NpBe2Si2 in C2/m
functional: r2SCAN
energy of formation: -0.3 eV/atom

VReB$_{2}$ in Amm2, #38
functional: r2SCAN
energy of formation: -0.6 eV/atom

W$_{2}$MnB$_{2}$ in P4/mbm, #127
functional: r2SCAN
energy of formation: -0.4 eV/atom

Cr2OF5 in I-4m2
functional: r2SCAN+U
remark: the magnetic order is undecided
largest atomic moment: 2.10 μB
magnetisation: 0.46 T
lead of parallel spins over the best other order: -4 meV per magnetic atom

Gd$_{3}$NCl$_{6}$ in C2/m, #12
functional: r2SCAN+rVV10
remark: the magnetic order is undecided
largest atomic moment: 6.87 μB
magnetisation: 0.34 T
lead of parallel spins over the best other order: -1 meV per magnetic atom

K4Na4O(O2)3 in P-6m2
functional: r2SCAN
net moment: 0.0 μB/atom

Rb$_{3}$Au$_{3}$Sb$_{2}$ in R-3m, #166
functional: HSE06
calculated band gap: 1.6 eV

RbNaPtC$_{2}$ in P2$_{1}$/m, #11
functional: r2SCAN+rVV10
energy of formation: -0.1 eV/atom

MnFe$_{2}$B$_{3}$ in P2$_{1}$/c, #14
functional: r2SCAN
largest atomic moment: 2.27 μB
magnetisation: 1.50 T
size of the spin polarisation at Fermi level: 19 %
lead of parallel spins over the best other order: 39 meV per magnetic atom

Rb$_{5}$IO$_{6}$ in C2/m, #12
functional: r2SCAN
volume: 20 Å³/atom

alpha-GaGeTe
functional: rev-vdW-DF2
net moment: 0.0 μB/atom

CoTiVS$_{4}$ in Imma, #74
functional: r2SCAN
gain of a non-collinear order over the lowest collinear one: 0.0 meV per magnetic atom
gain of a non-collinear order with the crystal held: 0.0 meV per magnetic atom
gain of a non-coplanar order over the lowest flat or collinear one: 0.0 meV per magnetic atom
gain of the lowest order found, collinear or not, over the try's own: 0.0 meV per magnetic atom
net moment per magnetic atom with spins free to turn: 0.00 μB
magnetisation with spins free to turn: 0.00 T

NiTeO$_{4}$ in P-42$_{1}$m, #113
functional: r2SCAN+U
energy of formation: -1.2 eV/atom

Cs$_{3}$Sc$_{2}$Sb$_{3}$ in P-62m, #189
functional: r2SCAN
net moment: 0.0 μB/atom

BiInS$_{3}$ in Pnma, #62
functional: r2SCAN+rVV10
volume: 24 Å³/atom

ordered MnSe$_{0.5}$S$_{0.5}$ in R-3m, #166
functional: r2SCAN+rVV10
spin polarisation of a current along its best direction: 0.0 %
largest altermagnetic splitting: 0.00 eV
mean altermagnetic splitting: 0.000 eV

Y2CuAs2 in P63/mmc
functional: r2SCAN
net moment: 0.0 μB/atom

monoclinic Mn₄AsBr₅ in Cm
functional: r2SCAN+U+rVV10
net moment: 0.0 μB/atom

CaSiN2 in I-42d
functional: PBE
volume: 12 Å³/atom
measured: CaSiN2 (Pbca): volume = 12.11 Å³/atom (150 K, diffraction)

ZnScInS4 in Imma
functional: r2SCAN
energy of formation: -1.3 eV/atom

LiBrO$_{4}$ in P2/c, #13
functional: rev-vdW-DF2
density: 3.96 g/cm³
energy above competing phases: 429 meV/atom

Fe3Ge in I4/mmm
functional: r2SCAN
largest atomic moment: 2.70 μB
magnetisation: 1.84 T
size of the spin polarisation at Fermi level: 37 %
lead of parallel spins over the best other order: 123 meV per magnetic atom
measured: Fe3Ge (Pm-3m): ordered moment = 2.2 μB (for Fe, by magnetisation measurements); Fe3Ge (ε (hexagonal), P63/mmc): saturation moment per atom = 1.65 μB

Ni$_{5}$O$_{8}$ in C2/c, #15
functional: r2SCAN+U
energy of formation: -0.9 eV/atom

Cu$_{4}$Be$_{3}$B$_{3}$S$_{10}$ in C2, #5
functional: PBE
volume: 15 Å³/atom

(NH$_{2}$S$_{2}$Cl)$_{2}$(S$_{2}$Cl$_{2}$)(Cl$_{2}$)$_{2}$ in C2, #5
functional: r2SCAN+D4
volume: 22 Å³/atom

Co$_{3}$As$_{2}$O$_{6}$ in I-43m, #217, gap: HSE06, wavelength: 589, thickness: 500
functional: r2SCAN+U
calculated Kane energy of the transition across the least direct gap: 0.04 eV

Pb3PdO4 in I4mm
functional: HSE06+D3
net moment: 0.0 μB/atom

CsRhBr$_{3}$ in Pm-3m, #221, treated as non-magnetic
functional: r2SCAN
bulk modulus: 43 GPa

Rb$_{2}$NaTlW$_{2}$O$_{8}$ in P-3m1, #164
functional: HSE06
energy of formation: -2.0 eV/atom

Ca$_{2}$MnTe$_{3}$ in P-3m1, #164
functional: r2SCAN
calculated band gap: 1.7 eV

BiSb$_{3}$Te$_{6}$ in R3m, #160
functional: r2SCAN+D4
net moment: 0.0 μB/atom

CsNbF6 in R-3
functional: r2SCAN0
net moment: 0.0 μB/atom